Computed values

PdP2O6 in Pmna by BSE on r2SCAN → X-ray linear dichroism (XLD) at the oxygen K edge 1.72 Mb, E_CBM − E_peak for the first O K-edge XANES peak (BSE) 2.8 eV
Os3MnHo2 in R-3m by r²SCAN → plasma frequency anisotropy ω_p,mid/ω_p,max along the principal axes 1, flat-surface solar absorptance 37 %, visible light transmittance of a film 200 nm thick 0.00 %, plasmonic quality factor −ε_1/ε_2 at 555 nm 0.30, reflectance at 555 nm 63 %, difference in %R between polarizations (λ = 555 nm) 4 points
La3NTe3(100) surface in Pnma by r²SCAN → VBM depth below vacuum 5.09 eV
monoclinic FeUGe(10-1) surface by r²SCAN → surface energy σ 1.51 J m-2
LiGaTeS in Pna21 by r²SCAN → enthalpy of formation -0.95 eV per atom
Rh2PrH7 in Cmmm by r²SCAN → atomic volume 8.6 A^3/atom
TiRu3O8 in Immm by r²SCAN (remark: the magnetic order is undecided) → magnetization M 0.00 μ_B/atom
AlInO3 in P63/mmc by r2SCAN+rVV10 with independent particles and HSE06's gap, at long wavelengths → IPA birefringence Δn(0) in the static limit 0.044, independent-particle refractive index in the long-wavelength limit 1.85
3R-calcium disilicide(0001) surface in R-3m by r2SCAN+rVV10 → surface energy σ 1.34 J m-2
ZrAsTe in Immm by r2SCAN+rVV10 → phonon mean free path at which the normalized cumulative κ_L reaches 0.5 (BTE with r2SCAN, T = 300 K) 49.0 nm, 4-phonon to total scattering rate ratio for heat-carrying modes (phonon BTE, r2SCAN, 300 K) 3.8 %
Zn2PN3 in Cmc21 by AMSET without the carriers' screening of phonons (r2SCAN's bands fitted to HSE06's, with spin-orbit coupling) → polar optical phonon (POP) fraction of intrinsic electron scattering at 600 K 94 %, AMSET n-type PF_best/PF_worst at 600 K and the optimal doping for the best axis 1.2, (S²σ)_max along the best-performing axis (n-type, T = 600 K, AMSET) 3.3 μW/(cm K²), electron conductivity σ_n at 600 K (10¹⁹ electrons/cm³, AMSET) 54 S/cm, electron drift mobility μ computed using AMSET at a carrier density of 10¹⁹ cm⁻³ and 600 K 34 cm²/(V s)
Li4TeO5 in P-1 by r²SCAN → K_0 83 GPa
MoNbTe4 in P-6m2 by rev-vdW-DF2 → magnetization M 0.00 μ_B/atom
Sn3Ba in P63/mmc by r²SCAN → atomic volume 32.5 A^3/atom; vs experiment: volume = 30.93 Å³/atom (120 K, diffraction)
AlScSi(20-21) surface in P-62m by r²SCAN → work function φ 4.05 eV
FeGa in R-3m by r²SCAN → enthalpy of formation -0.10 eV per atom